Simulation summary

Formula  Space group  Case  Theory  Remark  Result  observed
Sc₂SnN  P6₃/mmc  -  r2SCAN meta-GGA  -  net magnetization 0.00 μB/atom  -
La₆Pb₃N₂(001)  I4/mmm  -  r2SCAN meta-GGA  -  work function Φ 2.88 eV  -
BiTeSe₄  P2/m  -  r²SCAN+rVV10  -  heat of formation -0.09 eV atom⁻¹  -
Ta27N28  P-6m2  no spin  r2SCAN meta-GGA  -  mean atomic volume 10.7 A^3/atom  -
La₄Ni₃RuSi₄  Pmm2  -  r2SCAN meta-GGA  -  net magnetization 0.00 μB/atom  -
Be₂SnGeAs₄  I4̄  -  r²SCAN with spin-orbit coupling  -  valley splitting Δv of the valence band edge at the r²SCAN level 0.000 meV  -
CuMnCl3  Pnma  -  r²SCAN+U+rVV10  -  heat of formation -1.16 eV atom⁻¹  -
rock-salt YS  -  -  r²SCAN+rVV10  -  shear modulus 50 GPa; elastic modulus (E) 128 GPa  shear modulus = 48.9 GPa (from the elastic constants, on a single crystal), Young's modulus = 125.5 GPa (single crystal, isotropic average of ultrasonic single-crystal elastic constants)
BiAsO4  P21/c  -  r2SCAN meta-GGA  -  bulk modulus 87 GPa  -
CdAl₄Sb₄S  Imm2  -  r2SCAN meta-GGA  -  theoretical Eg 1.48 eV  -
Rh3Sb2  P-6m2  -  r2SCAN meta-GGA  -  bulk modulus 153 GPa  -
Y₄AlSe₂  R3̄m  -  r2SCAN meta-GGA  the magnetic order is undecided  max. atomic moment 0.24 μB; saturation magnetic polarisation Js 0.00 T; magnitude of the spin polarisation P at the Fermi energy 0.00 %; min(E_non-FM) − EFM 0.0 meV per magnetic atom  -
Mg₄ZnO₅  I4/m  -  HSE06 hybrid DFT  -  theoretical direct band gap 5.72 eV  -
Ga2Te3  Cc  -  the study of doping limits (r²SCAN, against HSE06's band edges)  -  n-type doping limit below the conduction band minimum 0.166 eV; EF − EV at the p-type doping limit -0.18 eV  -
Sr₂Pd₃As₃  Immm  -  r2SCAN meta-GGA  -  bulk modulus 84 GPa  -
CsCl-type RuSi  Pm3̄m  dilute Ti impurity  r2SCAN meta-GGA  -  dissolution energy of titanium -2.38 eV; enthalpy of dissolution per Ti atom at saturation 0.19 eV; Ti-induced volume change per dopant atom 3.3 Å^3  -
Cr₂VTe₄  C2/m  -  r2SCAN meta-GGA  -  heat of formation -0.51 eV atom⁻¹  -
Ba₄As₃(100)  I4̄3d  -  r2SCAN meta-GGA  -  surface energy γ 0.33 J/m^2  -
BiCoSb₁₄Te₂₄  Cm  -  r²SCAN+rVV10  -  heat of formation -0.12 eV atom⁻¹  -
Ga₂BiSb  I4̄2d  -  DFT (PBEsol)  -  average surface energy of the equilibrium crystal shape 0.495 J/m^2; flatness of the Wulff construction 1; elongation of the Wulff shape 1; Wulff shape sphericity Ψ 0.96; formation energy of a 5 nm nanoparticle 0.084 eV atom⁻¹  -
CaGeSe₂  Pm  -  r2SCAN meta-GGA  -  mean atomic volume 25.6 A^3/atom  -
CaMo2O4  Fd-3m  -  r²SCAN+U  -  mass per unit volume 5.15 g/cm³; energy above the convex hull of competing phases 34 meV atom⁻¹  -
NASICON-type PbTi₄(PO₄)₆  -  -  r²SCAN+rVV10  -  shear modulus 55 GPa; elastic modulus (E) 130 GPa  -
MgHg₂Cd₂Se₅  I4̄m2  -  r²SCAN+rVV10  -  mass per unit volume 6.17 g/cm³; energy above the convex hull of competing phases 19 meV atom⁻¹; cohesive energy per atom 2.61 eV atom⁻¹  -
β-Ag₃VO₄  -  -  HSE06 hybrid DFT  -  theoretical direct band gap 2.35 eV; theoretical electronic band gap Eg with SOC included 1.98 eV  -
CaCu₄Ga₂  I4/mmm  -  r2SCAN meta-GGA  -  heat of formation -0.18 eV atom⁻¹  -
CdTi₃N₂(101̄2)  P6₃/mmc  -  DFT-LDA  -  work function Φ 3.69 eV  -
CsNdO₂  P6₃/mmc  -  r2SCAN meta-GGA  -  depth of the in-gap state of the self-trapped hole 1.28 eV; stabilisation energy of the self-trapped hole relative to the delocalised hole 0.457 eV  -
Hf₂SnN MAX phase  -  -  DFT (PBEsol)  -  mean atomic volume 16.3 A^3/atom  -
In2BiTe  P4/mmm  -  r²SCAN+rVV10  -  bulk modulus 51 GPa  -
MnGaSi  I4mm  -  r2SCAN meta-GGA  -  net magnetization 0.00 μB/atom  -
orthorhombic NdFeO₃(121)  -  -  r2SCAN meta-GGA  4f levels left out  valence band maximum below the vacuum level 5.25 eV  -